Calculated properties

Cr2N4NbTi in Cm, monoclinic | mBEEF | density of states within about 0.4 eV of the Fermi energy 0.303 states/eV per atom
B4Ta3Ti in Pmm2, orthorhombic, -1.2% uniaxial strain parallel to [001] | PET-OMat-S (machine-learned potential) | strain energy Es 2.487 meV atom⁻¹ | axial stress under uniaxial loading (tensile positive) -6.118 GPa
Cu2FeNiZr8 in P422, tetragonal, [001], [110] shear strain component = +3.6% | DFT-HSE06 | calculated bandgap energy 0.00 eV
manganese monogermanide (MnGe) in P213, cubic, uniaxially strained by +3% along [001], zero transverse strain | DFT (LDA) | density of states within about 0.2 eV of the Fermi energy 0.423 states/eV per atom | degree of spin polarisation around EF -33.38 % | largest single-site spin moment (m_max) 2.295 μ_B [measured: unstrained MnGe (B20, P213): ordered moment 1.81 μB (for Mn, neutron powder diffraction)]